Within PET-OMat-S+D3(BJ) (machine-learned potential), InAlAsSb (P3m1) is found to have a frequency of the lowest Γ-point optical mode (negative values denote imaginary frequencies) of 34.40 cm⁻¹.

GaAlAs$_2$ (P3m1) was studied in GW (G0W0 from LDA), where its calculated lowest direct band-gap energy E$_{dir}$ equals 1.032 eV.

Within PBE+D3, CuAsBr$_4$ (C2/m) (at 1.5 gigapascals) is found to have a cell volume per atom of 25.0 Å³/atom.

Ba$_2$SrTi$_3$O$_9$ (Cmmm) (-1.2% [100] uniaxial strain) was studied in DFT (PBEsol), where its cell volume per atom equals 12.2 Å³/atom.

Within PET-OMat-S (machine-learned potential), InAlPSb (R3m) is found to have an isotropic shear modulus μ (Hill approximation) of 29.21 GPa, an isotropic Young's modulus in the Voigt–Reuss–Hill (VRH) scheme of 73.96 GPa, a c$_{11}$ of 97.34 GPa, a c$_{12}$ of 33.49 GPa, a c$_{13}$ of 26.31 GPa and a c$_{33}$ of 107.2 GPa.

BaSrPCl (P4/mmm) was studied in DFT (PBEsol), where its incompressibility equals 40 GPa.

Pb$_2$ZrSnO$_6$ (P4/mmm) (at 8 gigapascals) was studied in r2SCAN meta-GGA, where its orientationally averaged effective hole mass (harmonic average) equals 0.505 m0.

Within DFT (PBE), SrCaHfIrO$_6$ (I$\bar{4}$) (+2.25% [100] uniaxial strain) is found to have a net magnetization of 0.09 μ_B/atom.

In the lab, SiC (R3m) at ambient pressure shows a volume of 10.36 Å³/atom (diffraction). 4H-SiC (at 4 gigapascals) was studied in PET-MAD-S 1.6 (machine-learned potential), where its cell volume per atom equals 10.2 Å³/atom.

Within r2SCAN meta-GGA, Zn$_4$SSe$_2$Te (Cm) is found to have an a of 13.37 angstrom, a b-axis length of 4.043 angstrom, a cell parameter along the c axis of 6.988 angstrom, a density of 5.173 g/cm^3, an average nearest-neighbor distance of 2.420 angstrom and a conventional-cell β of 100.2 degrees.

Measurements on AlSb (cubic, F-43m) find a formation enthalpy of -50.2 kJ/mol (298 K). Within DFT (PBE), wurtzite AlSb (P63mc) (remark: doubtful: it includes the strain energy of another functional's geometry) is found to have a formation enthalpy of -0.17 eV per atom.

Li$_2$CdZnP$_2$ (R3m) ((0001) biaxial strain, ε = +1%) was studied in DFT (PBEsol), where its energy relative to the unstrained structure equals 1.346 meV per atom and its direction-averaged in-plane stress σ$_{ip}$ (positive for tension) equals 1.365 GPa.

BaSrHf2O6 (Imm2) was studied in DFT (PBEsol), where its frequency of the lowest Γ-point optical mode (negative values denote imaginary frequencies) equals 18.33 cm⁻¹, its average ε$_∞$ equals 4.586 and its long-wavelength index of refraction (isotropic average) equals 2.142.

Hg2Zn2S3Te (P3m1) was studied in DFT (PBE), where its formation enthalpy equals -0.34 eV per atom.

Nb$_2$VN$_3$ (Immm) (at 3 gigapascals) was studied in r2SCAN meta-GGA (remark: doubtful), where its cell volume per atom equals 10.2 Å³/atom.

Mg$_2$GeO$_2$S$_2$ (Cm) was studied in DFT (PBEsol), where its orientationally averaged effective hole mass (harmonic average) equals 0.583 m0.